Y2MgTe4 (space group C2/m), electrons by HSE06 with spin–orbit coupling => 600 K Seebeck coefficient when doped to 1e+18 carriers per cubic centimeter -657 μV/K, 600 K Seebeck coefficient when doped to 1e+19 carriers per cubic centimeter -460 μV/K, 600 K Seebeck coefficient when doped to 1e+20 carriers per cubic centimeter -268 μV/K, 600 K Seebeck coefficient when doped to 1e+21 carriers per cubic centimeter -100 μV/K
AgCuCdSiTe4 (space group I-4), holes by HSE06 with spin–orbit coupling => 600 K Seebeck coefficient when doped to 1e+18 carriers per cubic centimeter 542 μV/K, 600 K Seebeck coefficient when doped to 1e+19 carriers per cubic centimeter 346 μV/K, 600 K Seebeck coefficient when doped to 1e+20 carriers per cubic centimeter 166 μV/K, 600 K Seebeck coefficient when doped to 1e+21 carriers per cubic centimeter 68 μV/K
LiInF4 (space group Pbcn, #60) by DFT (r2SCAN) => gravimetric heat capacity at constant volume (298 K) 0.631 J/(g K)
Cs(NH3)NH2 (space group Pnma, #62), valence-band holes by HSE06 with spin–orbit coupling (remark: The holes are so heavy that they may hop rather than move in bands, which the calculation assumes) => peak τ-scaled power factor σS²/τ at room temperature 12 ×10¹⁰ W/(m K² s), peak τ-scaled power factor σS²/τ at 600 K 13 ×10¹⁰ W/(m K² s), peak τ-scaled power factor σS²/τ at 900 K 12 ×10¹⁰ W/(m K² s)
Ba3Nb4O12 (space group Im-3m) by DFT (r2SCAN) => ΔE_f -3.11 eV per atom
AuInO2 (space group R-3m, #166), at 600 K by DFT (r2SCAN) => κ_L along a 8.7 W m-1 K-1, κ_lat (b axis) 8.7 W m-1 K-1, lattice thermal conductivity along [001] 14 W m-1 K-1
NpAs (space group Fm-3m) by DFT (r2SCAN) => V/N 26.2 Å³/atom; vs experimental value: volume 24.67 Å³/atom (diffraction)
Cu2Ga2Se3S (space group C2, #5) by DFT (r2SCAN) (remark: signs depend on the cell's orientation) => e14 -0.03 C m⁻², e16 0.01 C m⁻², e21 0.06 C m⁻², e22 0.05 C m⁻², e23 0.06 C m⁻², e25 -0.02 C m⁻²
SnSiS3 (space group P21/c) by hybrid DFT (HSE06) => optical permittivity ε_opt 6.14, index of refraction 2.48, birefringence 0.285, reflectivity below the band gap 0.181, electronic dipole polarizability 18.2 Å³ per formula unit
Ga7BN8 (space group Cm, #8) by DFT (r2SCAN) => mean coefficient of linear thermal expansion at 1300 K 6.8 ppm/°C
TiGeO4 (space group I-4m2, #119), at 600 K by DFT (r2SCAN) => percentage ratio of third-order to harmonic forces under classical thermal sampling 18, percentage share of four-phonon interactions in the scattering of heat-conducting phonons 8, percentage of κ_lat carried by phonon coherences 6
SrCaF2 (space group R-3m, #166), at 300 K by DFT (r2SCAN) => percentage ratio of third-order to harmonic forces under classical thermal sampling 28, percentage share of four-phonon interactions in the scattering of heat-conducting phonons 8, percentage of κ_lat carried by phonon coherences 2